Computed values

With PBEsol, we obtain for SiC in Imm2, #44 ((001) biaxial strain, ε = -1.5%) an atomic volume of 10.7 A^3/atom. When unstrained SiC (R3m) is measured, the volume is 10.33 Å³/atom (diffraction).
Calculations on AlAg in R-3m, #166 with PBE yield an atomic volume of 17.0 A^3/atom.
Calculations on Co2AlPb2 in P-3m1, #164 ((0001) biaxial strain, ε = +2%) with LDA yield an atomic volume of 18.3 A^3/atom.
With MACE-MPA-0 (machine-learned potential), we obtain for HgZnSTe in R3m an atomic volume of 28.3 A^3/atom.
Calculations on ordered Sc0.75Al0.25N in Pm-3m, #221 with RPBE yield an atomic volume of 11.1 A^3/atom.
With SevenNet-0 (machine-learned potential), we obtain for Sr2ZrNbO6 in P4/mmm, #123 an atomic volume of 14.3 A^3/atom.
With PBEsol, we obtain for PdNi7Ge4Si4 in Pm, #6 (+0.8% uniaxial deformation along [001]) an atomic volume of 12.9 A^3/atom.
Calculations on simple cubic Sn with PBEsol yield an atomic volume of 27.9 A^3/atom. In experiments on Sn (I41/amd), the volume is 27.05 Å³/atom (diffraction).
With rVV10, we obtain for MnI2 in C2/m, #12 an atomic volume of 33.5 A^3/atom.
Calculations on NaSb in P4/mmm, #123 ((001) biaxial strain, ε = +1%) with PBEsol yield an atomic volume of 25.6 A^3/atom. As measured, unstrained NaSb (P21/c) has a volume of 29.80 Å³/atom (diffraction).
Calculations on NaScBi2P2 in Pm, #6 with PBE yield an atomic volume of 25.7 A^3/atom.
With PBE, we obtain for LuScTa2O8 in C2 (-1% biaxial strain in the (001) plane) an atomic volume of 11.6 A^3/atom.
Calculations on Al2B2N3Sb in Amm2 (at 2 GPa) with PBEsol yield an atomic volume of 13.8 A^3/atom.
Calculations on willemite-II Si3N4 in I-43d, #220 ((001) biaxial strain, ε = -0.5%) with MACE-MPA-0 (machine-learned potential) yield an atomic volume of 9.7 A^3/atom. As measured, unstrained Si3N4 (P63/m) has a volume of 10.39 Å³/atom (150 K, diffraction).
Calculations on WMo3 in R-3m with PET-MAD-S 1.6 (machine-learned potential) yield an atomic volume of 15.9 A^3/atom.
With PBEsol, we obtain for ordered Sn0.625Ge0.375 in P-43m, #215 ((001) biaxial strain, ε = +2.4%) an atomic volume of 30.8 A^3/atom.
Calculations on SrFe2HfO6 in Imm2, #44 with SevenNet-0 (machine-learned potential) (remark: not the ground state) yield an atomic volume of 12.0 A^3/atom.
Calculations on InGa3N4 in P3m1 with PBEsol yield an atomic volume of 12.4 A^3/atom.
With PET-MAD-S 1.6 (machine-learned potential), we obtain for InAl2AsSb2 in Cm, #8 an atomic volume of 28.8 A^3/atom.
With WC, we obtain for 2H-CuGaO2 in P63/mmc, #194 ((0001) biaxial strain, ε = -0.5%) an atomic volume of 10.9 A^3/atom. Experiment gives unstrained CuGaO2 (R-3m) a volume of 11.32 Å³/atom (diffraction).
Calculations on Ti2TaCo3 in Cm, #8 with r2SCAN yield an atomic volume of 13.4 A^3/atom.
With PBE, we obtain for open-framework Si (Si24) ((001) biaxial strain, ε = -0.75%) an atomic volume of 21.8 A^3/atom. In the lab, unstrained Si (Fd-3m) shows a volume of 20.02 Å³/atom (300 K, diffraction).
Calculations on PbZnO2 in Pmma, #51 with rVV10 yield an atomic volume of 18.3 A^3/atom.
Calculations on ordered Hf0.25Ti0.75Si in Pmc21, #26 with PET-OMat-S (machine-learned potential) yield an atomic volume of 15.6 A^3/atom.
With PET-OMat-S (machine-learned potential), we obtain for AuAgHg6 in R-3m, #166 (remark: doubtful: it relaxed to a cell whose proportions differ from the given one's by over 8%) an atomic volume of 25.4 A^3/atom.
With MACE-MPA-0 (machine-learned potential), we obtain for La2ScInO6 in P21/c, #14 an atomic volume of 14.0 A^3/atom.
Calculations on Al7P3As2Sb2 in R3m, #160 ((0001) biaxial strain, ε = -3%) with GFN1-xTB (tight binding) yield an atomic volume of 21.5 A^3/atom.
With r2SCAN, we obtain for PbCd5S2Se4 in Cm, #8 (+0.75% uniaxial deformation along [010]) an atomic volume of 29.2 A^3/atom.
Calculations on Mn6ZnSnC2 in P4/mmm, #123 with PBEsol yield an atomic volume of 11.1 A^3/atom.
With PBE, we obtain for Mg3SSeTe in P3m1, #156 an atomic volume of 27.8 A^3/atom.
With PBE+D3(BJ), we obtain for WSeTe in P-6m2, #187 an atomic volume of 22.0 A^3/atom.
Calculations on PtPd2 in Fmmm, #69 with SevenNet-l3i5 (machine-learned potential) yield an atomic volume of 15.5 A^3/atom.